Computed values

DFT-PBE run on Ba2PSbO6 in Fm-3m finished: formation energy per atom = -2.06 eV/atom
DFT-PBEsol run on Nb-Co-Al compound NbCoAl in Amm2, uniaxially strained by -0.5% along [010] finished: volume = 13.6 Å^3/atom
DFT-PBEsol run on hafnium zirconium tantalum selenide (HfZr2TaSe8) in R3m, P = 4 GPa finished: volume = 19.7 Å^3/atom
DFT-PBEsol run on indium aluminum oxide (InAlO3) in R3c finished: total (electronic + ionic) dielectric constant = 13.4
DFT-PBE run on Fe-Ni-Al compound FeNiAl12 in Amm2 finished: total magnetic moment per atom = 0.00 μB per atom
Tersoff (force field) run on 4H-SiC in P63mc, -2.4% uniaxial strain along [0001], other dimensions held (remark: without LO-TO splitting) finished: ω_max(Γ) = 1023 1/cm [measured: unstrained SiC (3-layer polytype, F-43m): highest zone-centre phonon 795 cm⁻¹ (Raman)]
rev-vdW-DF2 run on Si2SeCTe5 in P3m1, P = 1 GPa (remark: doubtful) finished: density of states within about 0.2 eV of the Fermi energy = 0.158 states/eV per atom
SevenNet-l3i5 (machine-learned potential) run on CdHgV4O8 in F-43m (remark: not the ground state) finished: volume = 12.6 Å^3/atom
AM05 run on ordered PbS0.5Se0.5 in P-4m2 finished: formation energy per atom = -0.36 eV/atom
PET-OMat-S (machine-learned potential) run on hafnium tungsten chromium carbide (HfWCrC3) in P3m1 (remark: without LO-TO splitting) finished: ω_max(Γ) = 647 1/cm
DFT-PBEsol run on MnFeNi6 in Fm-3m, -1.5% biaxial strain in the (001) plane finished: total magnetic moment per atom = 1.21 μB per atom
optB88-vdW run on GaB3N4 in C2/m finished: calculated minimum direct band gap = 1.979 eV
DFT-HSE06 run on Ge7Si in P3m1, +3% biaxial strain in the (0001) plane, other dimensions held (remark: doubtful: the step to a band edge, which was taken from another method's bands, may not hold here) finished: calculated electronic band gap = 0.00 eV
rev-vdW-DF2 run on ordered GeS0.25Se0.75 in Pm, (001) in-plane biaxial strain of -1.6% (remark: doubtful: the k-points may have missed a band edge, or a crossing of bands) finished: average electron effective mass = 0.21 m_e
PBE+D3(BJ) run on Pt2Sn2S7Se in Cm, uniaxially strained by -3% along [100] finished: average electron effective mass = 0.41 m_e
PET-MAD-S 1.6 (machine-learned potential) run on Zn8S5Se3 in P3m1 finished: Hill-averaged shear modulus G_H = 32.10 GPa, Hill Young's modulus E_H = 83.41 GPa, C11 = 114.5 GPa, C12 = 51.40 GPa, C13 = 39.97 GPa, C33 = 131.9 GPa
PET-OMat-S (machine-learned potential) run on sodium iron palladium oxide (Na3Fe3PdO8) in R-3m (remark: not the ground state) finished: lowest zone-center optical phonon frequency (negative if imaginary) = 114.5 1/cm
PET-OMat-S (machine-learned potential) run on CrVO4-type PVO4 (remark: not the ground state) finished: volume = 11.3 Å^3/atom [measured: volume 10.65 Å³/atom (diffraction)]
DFT-PBE run on Ba2PVO6 in P4/mmm finished: volume = 12.3 Å^3/atom
GLLB-SC run on rutile GeO2 in P42/mnm, uniaxially strained by -0.8% along [100] finished: directionally averaged hole effective mass (harmonic mean) = 1.637 m_e
DFT-PBE run on NiPtGeSi in Pm finished: formation energy per atom = -0.49 eV/atom
SevenNet-0 (machine-learned potential) run on tantalum tungsten carbide (TaW3C2) in P63/mmc finished: volume = 12.8 Å^3/atom
DFT-PBEsol run on lead zirconium tin oxide (Pb2ZrSnO6) in I4mm, at the lattice parameters of Pb2ZrTiO6 finished: directionally averaged hole effective mass (harmonic mean) = 0.565 m_e
DFT-PBEsol run on SnSi2O6 in C2, -1.5% biaxial strain in the (001) plane finished: average electron effective mass = 0.55 m_e